DFT results

- strontium copper titanium oxide Sr4Cu2Ti2O11 [I4/mmm]: DFT (r2SCAN) average volume per atom 12 Å³ per atom
- Ge2O3Br2 [R-3]: r2SCAN+D4 mass density 3.57 g/cm³
- molybdenum sulfide Mo3S4 [P-1]: DFT (r2SCAN) average volume per atom 16 Å³ per atom [experiment: Mo3S4 (R-3): volume 18.99 Å³/atom (diffraction)]
- cesium niobium oxide CsNbO3 [P4mm]: DFT (r2SCAN) mass density 5.03 g/cm³, energy above the lowest-energy combination of other phases 54 meV atom⁻¹, cohesive energy E_c 5.81 eV per atom
- tin oxide Sn5O6 [P21/c]: r2SCAN+rVV10 average volume per atom 17 Å³ per atom
- CuCr2TeSe2Cl [P41]: DFT (r2SCAN) average volume per atom 22 Å³ per atom
- Zr2TiO2Se4 [P-3m1]: the learned potential PET-MAD, at its own relaxed structure and not DFT's MLFF-relaxed volume 20.29 Å³ per atom, MLFF formation energy at the MLFF-optimized geometry -2.174 eV per atom, MLIP E_hull (MLIP-relaxed structure) 40 meV atom⁻¹
- LaMnN2 [C2]: DFT (r2SCAN) net spin moment 0.2 μB/atom
- potassium titanium selenide K2TiSe3 [Cmc21]: DFT (r2SCAN) mass density 3.33 g/cm³, cohesive energy E_c 3.78 eV per atom
- FeC2N4H2 [Pnnm]: r2SCAN+rVV10 maximum local magnetic moment 3.34 Bohr magnetons, μ_0M_s 0.00 T
- Cs4CoO2Te [Cmmm]: DFT (r2SCAN) maximum local magnetic moment 2.19 Bohr magnetons, μ_0M_s 0.00 T, lowest energy among non-FM spin configurations, referenced to FM 0.0 meV per magnetic atom
- Ni5MnO8 [C2/m]: r2SCAN+U average volume per atom 10 Å³ per atom
- Ba2GaO3Cl [P4/nmm]: r2SCAN+rVV10 net spin moment 0.0 μB/atom
- Zn2Al3CrO8 [R-3m]: r2SCAN+U maximum local magnetic moment 2.45 Bohr magnetons, μ_0M_s 0.00 T, lowest energy among non-FM spin configurations, referenced to FM -2 meV per magnetic atom
- Fe2O(AsO4) [Pnnm]: r2SCAN+U average volume per atom 13 Å³ per atom
- CsAlGe3O8 [P42/m]: r2SCAN+rVV10 shear modulus G 97 GPa, Young modulus 246 GPa